* TiPt8 [I4/mmm], +1% uniaxial strain along [001]: PET-OMat-S (machine-learned potential) E_strain 0.640 meV per atom, tension-positive uniaxial stress 1.326 GPa
* Pd2Cu3 [I4/mmm]: r2SCAN heat of formation -0.12 eV atom⁻¹
* SnZnPt2Ca [P4/nmm]: HSE06 DOS within ~0.2 eV of EF 0.398 states/eV per atom
* Ga4BPAs4 [Imm2], +2% biaxial strain in the (100) plane: HSE06 cell volume per atom 20.9 A^3/atom
* W2Si3C5 [Imm2]: LDA cell volume per atom 11.2 A^3/atom
* InKSe [Cmcm]: MVS calculated electronic band gap 0.77 eV
* C6H14F2N2O10Sn2 [P-1], at 3 GPa: r2SCAN+rVV10 length of lattice vector a 5.884 angstrom, lattice constant b 7.169 angstrom, length of lattice vector c 7.765 angstrom, crystallographic density Dx 2.975 g cm⁻³, mean NN distance 1.197 angstrom, minimum first-shell coordination distance d_min of O 0.965 angstrom [measured: C6H14F2N2O10Sn2 (P-1): a = 6.045, b = 7.704, c = 8.025 Å (crystal structure determination, on the paper's own axes)]
* Ag2MgF8 [I422]: HSE06 absorption edge at α = 10 μm⁻¹ 3.775 eV, optical reflectance for 589 nm light 7.561 %, optical constant n at 589 nm 1.758, k at 589 nm 0.000, optical constant n at 193 nm 1.132, k at 193 nm 1.301